Li12Fe4SbO3(HPO4)3(PO4)4(OH) in P1
functional: r2SCAN+U
E_f: -2.24 eV per atom

orthorhombic gadolinium manganite, transition: Curie
functional: HSE06 fit to orders, Monte Carlo
Curie temperature from HSE06 energy mapping: 51 K

Ag2PbGeS4 in Ama2
functional: HSE06
E_f: -0.38 eV per atom
expt.: Ag2PbGeS4 (phase not stated): formation enthalpy -303.6 kJ/mol (298 K, saturated solid solution based on the compound, extrapolated from 240-290 C, EMF)

Mn2CrSbO6 in P2_1/c
functional: r2SCAN+U
elongation of the crystal's equilibrium form: 1.073
area-averaged γ of the equilibrium crystal shape (ECS): 1.28 J/m^2
ΔE_f (5 nm particle): -1.888 eV per atom

MgTa2O6 in P42/mnm
functional: HSE06
calculated minimum direct band gap: 4.50 eV
crystal density: 7.82 g/cm^3
ΔE vs. competing phases: -37 meV atom⁻¹
expt.: optical gap 4.28 eV (at an unstated temperature, from the absorption edge in transmission, on a single crystal)

(010)-oriented Ag3B5O9 surface in P2_12_12_1
functional: r2SCAN
E_vac − E_VBM: 6.36 eV

LaMoO4 in C2/c
functional: HSE06
calculated minimum direct band gap: 1.43 eV
crystal density: 6.06 g/cm^3

Sc4Sb3Se in R-3m
functional: r2SCAN
calculated E_g: 0.00 eV